Computed values

rVV10 run on orthorhombic Cu2O [Cmcm] finished: computed bandgap = 0.54 eV [measured: Cu2O (phase not stated): band gap 2.17 eV (cubic)]
r2SCAN+D3(BJ) run on triclinic Pt3S7SeSn [P1], N at the S position (site 2 of 7), 1 of 28 replaced finished: M_tot per cell = 1 Bohr magnetons, maximum site-projected spin moment = 0.718 Bohr magnetons
PET-OMat-S (machine-learned potential) run on orthorhombic Al6CuNi3Pt2 [Amm2], neutral Ni-on-Al antisite defect (next to 6 Al, 2 Cu, 2 Ni and 4 Pt), 24-atom cell, chemical potentials of the pure elements finished: formation enthalpy = 0.66 eV
GGA-PBEsol run on RuRh7Pt4 [P-3m1] finished: bulk modulus B = 296 GPa
r²SCAN run on hexagonal B2CaLaNi6Pt2 [P6/mmm] finished: DOS near EF (about ±0.4 eV) = 0.402 states/eV per atom
WC run on GaPt2Y, (10-10) slab, thickness ≈ 11 Å, indices referred to the ordered cell, Pd substituted for the outermost Pt finished: DOS near EF (about ±0.2 eV) = 0.540 states/eV per atom
HSE run on orthorhombic NbO4Ti(100) surface [Pmma], t_film = 3.9 Å (remark: doubtful: it includes the strain energy of another functional's geometry) finished: γ_surf = 0.41 J m-2
PBEsol+D3 run on LaTlI, Sr substituting for La in a sheet, 1 in 8 (remark: doubtful) finished: M_tot per cell = 0.000 Bohr magnetons, maximum site-projected spin moment = 0.000 Bohr magnetons
HSE06+D3(BJ) run on hexagonal S8Ta2VW [P-6m2] finished: degree of spin polarisation around EF = -32.09 %, maximum site-projected spin moment = 1.137 Bohr magnetons
SevenNet-l3i5 (machine-learned potential) run on Ti2Cr2C3N [R-3m], (11-20) surface, 5.9 Å film finished: γ_surf = 2.28 J m-2
evGW0@r2SCAN run on Ga3Al2As5 [Cm] finished: computed widest gap in the density of states around EF = 1.796 eV, computed energy gap between occupied and unoccupied states = 1.796 eV [measured: Al0.40Ga0.60As (alloy, F-43m): band gap 1.92 eV (film, 296 K, band-edge photoluminescence peak energy, composition by AES)]
HSE run on monoclinic KLiTe2Zn(100) surface [C2/m], t_film = 12.0 Å finished: computed smallest valence-to-conduction band gap at the same k-point = 2.374 eV
r²SCAN run on monoclinic Ga2Se3TeZn [C2] finished: computed bandgap = 1.40 eV
GW (G₀W₀@r2SCAN) run on AlN, vanadium at the Al position, 1 of 36 replaced (remark: doubtful) finished: computed widest gap in the density of states around EF = 2.985 eV [measured: undoped AlN (wurtzite, P63mc): band gap 6.1 eV (single crystal, 1.7 K, optical reflectance plus estimated exciton binding energy)]
optB86b-vdW run on Ir2AuZn3 [P4/mmm], Mg substituting for Zn (next to 4 Au, 4 Ir and 6 Zn), 1 in 12 (remark: doubtful: it includes the strain energy of another functional's geometry) finished: substitutional energy = -0.61 eV
HSE run on orthorhombic Ga3La4Ni [Pmm2], neutral La-on-Ni antisite defect, 32-atom cell, chemical potentials of the pure elements (remark: doubtful: it includes the strain energy of another functional's geometry) finished: formation enthalpy = 1.61 eV
GGA-PBEsol run on trigonal Fe4Ir7Ni [P-3m1] finished: bulk modulus B = 283 GPa
HSE06+D3 run on trigonal BrHIY [P-3m1], 2D form, 2 monolayers finished: cleavage energy Ecl = 0.17 J m-2
r²SCAN run on trigonal HfRu3Sc2 [P-3m1], Cu at the Ru position (next to 1 Hf and 7 Sc), 1 of 18 replaced finished: substitutional energy = 0.19 eV
r²SCAN run on Zr8Ga4CN3 [P-3m1], neutral Zr vacancy (site 3 of 4), 48-atom cell finished: DOS near EF (about ±0.4 eV) = 0.350 states/eV per atom
GGA-PBEsol run on monoclinic CdS2Te2Zn3 [Pm], neutral Cd self-interstitial, 32-atom cell, chemical potentials of the pure elements finished: formation enthalpy = 2.34 eV
GGA-PBEsol run on rhombohedral CdSe4Sn3(10-10) surface [R-3m], t_film = 4.8 Å (remark: doubtful: the cells may differ in a second way, such as a distortion that only some of them made, so their differences needn't come from the stated change) finished: γ_surf = 0.30 J m-2
r²SCAN run on FeNiTe, Mn substituting for Fe in a sheet, 1 in 8 finished: WF = 4.21 eV
HSE run on fluorite CaF2, Ni at the Ca position, 1 of 8 replaced finished: computed energy gap between occupied and unoccupied states = 4.206 eV, M_tot per cell = 2 Bohr magnetons, maximum site-projected spin moment = 1.858 Bohr magnetons